At the GW (G₀W₀@PBE) level, perovskite-type RbNbO3 (Amm2) (+1.2% uniaxial strain along [001]) shows a calculated bandgap of 3.69 eV.
At the PBEsol0 level, PbCsClI2 (Pmmm, orthorhombic) shows a calculated bandgap of 3.71 eV.
According to optB88-vdW, ZrSSe (P-3m1, trigonal) has a calculated bandgap of 0.59 eV. Measurements on it find a band gap of 1.46 eV (single crystal, n-type, approximate).
According to PBE0@PBE, Ge4SSe2Te (Pm, monoclinic) (+1% uniaxial strain along [100]) has a calculated bandgap of 1.72 eV.
At the r²SCAN level, HfPtSSe3 (P3m1) shows a calculated bandgap of 0.20 eV.
At the HSE06@PBE level, Sn4Ge4Te9S3 (P1, triclinic) (-4.5% uniaxial strain along [100], other dimensions held) (remark: doubtful: the k-points may have missed a band edge, or a crossing of bands) shows a calculated bandgap of 0.71 eV.
According to GGA-PBE, Cd3HgS2Se2 (P3m1, trigonal) (-1% biaxial strain in the (0001) plane) has a calculated bandgap of 0.25 eV.
According to vdW-DF, alpha-Ga2O3 (R-3c) (+2.4% biaxial strain in the (0001) plane, other dimensions held) has a calculated bandgap of 2.39 eV. Experiment gives unstrained Ga2O3 (α, corundum, R-3c) a band gap of 5.1 eV.
At the DFT-LDA level, In6WO12 (R-3) (+4.5% biaxial strain in the (0001) plane) shows a calculated bandgap of 1.72 eV.
According to r²SCAN, Mo2SiGe3 (Amm2, orthorhombic) has a calculated bandgap of 0.00 eV.
At the GW (G₀W₀@PBE) level, sodium telluride (Fm-3m, cubic) (+1.6% uniaxial strain along [111]) shows a calculated bandgap of 3.31 eV.
At the PBE0@PBE level, B3 beryllium telluride shows a calculated bandgap of 3.34 eV. Experimentally, it has a band gap of 2.7 eV (zincblende).
According to DFT-LDA, SnGeSeTe (Pmn21, orthorhombic) (-3% biaxial strain in the (010) plane) has a calculated bandgap of 0.00 eV.
According to GGA-PBE, KLiTa2O6 (Pmm2) has a calculated bandgap of 2.19 eV.
According to HSE06@PBE, GeSi5N8 (Pm, monoclinic) (+3% biaxial strain in the (001) plane) has a calculated bandgap of 5.01 eV.
At the DFT-LDA level, CuAuBi2S4 (Pm, monoclinic) (remark: doubtful: the gap is so narrow that the bands may be crossed or inverted) shows a calculated bandgap of 0.11 eV.